DFT results

Crystal  Space group  System  Method  Remark  Result  expt.
HfNbAlC  P-6m2  P-6m2 order with 33% unlike pairs  PBE  doubtful  total energy with respect to the P-3m1-ordered phase -19.55 meV/atom  -
zincblende ZnS  -  +1% biaxial strain in the (001) plane  HSE06@PBE  -  theoretical direct gap Eg,dir 3.318 eV  unstrained ZnS (zinc-blende, F-43m): band gap = 3.67 eV (298 K, direct, optical absorption)
SnO2  Pbcn  on the lattice of PbO2  PET-OMat-S (machine-learned potential)  -  bulk modulus 65 GPa  unstrained SnO2 (Pbcn): bulk modulus = 208 GPa (powder, X-ray diffraction in a diamond anvil cell)
MnSb2FeO6  C2/c  -  PBE+U  -  total magnetic moment per atom 0.10 μ_B/atom  -